- tetragonal Zr2MoSi2 (space group P4/mbm, tetragonal): GGA-PBEsol incompressibility 176 GPa
- hexagonal La2PdAgGe2(11-20) slab (space group P-6m2, hexagonal), 4.4 Å film: HSE (remark: doubtful: it includes the strain energy of another functional's geometry) E_surf 1.1 J/m2
- monoclinic Sr2ZnO3(001) slab (space group C2/c, monoclinic), 17.7 Å film: r²SCAN calculated lowest direct bandgap 2.731 eV
- triclinic CaGe2O5, Ta dopant on a Ca site, 1 in 4: GW (G0W0@r2SCAN) calculated maximum gap around the Fermi energy 2.145 eV, calculated energy separation between the highest filled and lowest empty states 1.528 eV
- tetragonal MnIrPtGa (space group I-4m2, tetragonal), Au dopant on an Ir site, 1 in 8: GGA-PBEsol unit-cell edge length a 3.976 Å, cell length c 7.085 Å, average nearest-neighbor distance at the 12-coordinate dopant site 2.752 Å, relative change in mean atomic volume 1.012 %
- tetragonal MnAgAl2(110) slab (space group P4/mmm, tetragonal), 9.8 Å film: HSE work function φ 4.5 eV
- Ba5SrSO5 (space group Cm): r²SCAN formation energy per atom -2.7 eV atom⁻¹
- rutile TiO2 (space group P42/mnm), (110) surface, 9.8 Å film: r²SCAN E_vac − E_VBM 7.7 eV [experimental value: ionisation energy 8.2 eV ((110) face)]